First-principles data

We ran HSE on the perovskite scandium chromite (001) surface (10.0 Å thick film) (remark: not the ground state) and found that its theoretical energy band gap is 3.52 eV.

We ran HSE on a (0001) thin film of Mn1 Ni9 Pt2 (around 12 Å thick, {111} surface in the parent cubic setting) and found that its theoretical energy band gap is 0.00 eV.

We ran HSE on Ag2 Br1 Cl1 (I-42d, no. 122) and found that its theoretical energy band gap is 2.33 eV.

We ran MS-PBEl on chalcopyrite CdGeP2 (I-42d) and found that its theoretical energy band gap is 1.18 eV. Experimentally, CdGeP2 (I-42d) has a band gap of 1.8 eV.

When the (110) surface of Ta3MoSi2 (Fmm2) (8.7 Å film) is calculated with r²SCAN+SOC, the theoretical energy band gap is 0.00 eV.

When the Al4 Ir3 (0001) surface (R-3m, no. 166) (20.2 Å thick film) is calculated with HSE, the theoretical energy band gap is 0.00 eV.

We ran HSE on the Ge1 Sn1 Sr2 Zn2 (11-20) surface (P-6m2, no. 187) (8.9 Å thick film) and found that its theoretical energy band gap is 0.65 eV.

When Ag1 Bi2 F1 O3 (P2_1/m, no. 11) is calculated with HSE, the theoretical energy band gap is 2.86 eV.

When AgCrSnSe4 (Imma) is calculated with GAM, the theoretical energy band gap is 0.00 eV.

We ran HISS+SOC on α-uranic oxide (P-3m1, no. 164) and found that its theoretical energy band gap is 3.29 eV. In experiments on UO3 (P-3m1), the band gap is 2.26 eV (film, UV-vis spectroscopy).

We ran r²SCAN+SOC on HfSb2 (hafnium diantimonide) (I4/mcm, no. 140) and found that its theoretical energy band gap is 0.00 eV.

When the Al1 Cu5 Pt6 (010) surface (Cmmm, no. 65) (17.6 Å thick film) is calculated with HSE, the theoretical energy band gap is 0.00 eV.

We ran HSE on Ni4Al (I4/m) and found that its theoretical energy band gap is 0.00 eV.

We ran HSE on the K1 O1 Tl1 (010) surface (C2/m, no. 12) (7.2 Å thick film) and found that its theoretical energy band gap is 2.05 eV.

When the Cu1 Hf5 Rh4 (110) surface (P4/mmm, no. 123) (9.2 Å thick film) is calculated with HSE, the theoretical energy band gap is 0.00 eV.

When O4 Sn1 V1 (I4_1md, no. 109) is calculated with HSE03, the theoretical energy band gap is 2.31 eV.

We ran HSE on the Ni1 Ru4 Y5 (101) surface (P4/mmm, no. 123) (6.6 Å thick film) and found that its theoretical energy band gap is 0.00 eV.

When C14 Laves phase TiCr2 is calculated with DFT-LDA, the theoretical energy band gap is 0.00 eV.

When Cd1 Mg1 S4 Zn2 (Cm, no. 8) is calculated with GW (G0W0 from PBEsol), the theoretical energy band gap is 2.73 eV.

We ran HSE12s+SOC on ullmannite-type IrBiSe and found that its theoretical energy band gap is 1.12 eV.

When a 2D form of Mo3 S3 Se1 Te2 (Cm, no. 8) (1-layer slab) is calculated with rVV10, the theoretical energy band gap is 1.30 eV.

We ran HSE on the Ir2 Mg1 Zn6 (11-20) surface (R-3m, no. 166) (7.3 Å thick film) and found that its theoretical energy band gap is 0.00 eV.

When the Al4 As4 Ga1 P1 (100) surface (Imm2, no. 44) (8.0 Å thick film) is calculated with r²SCAN+D4, the theoretical energy band gap is 1.57 eV.

When Cl2 Cs1 (I4/mmm, no. 139) is calculated with HSE12s, the theoretical energy band gap is 4.24 eV.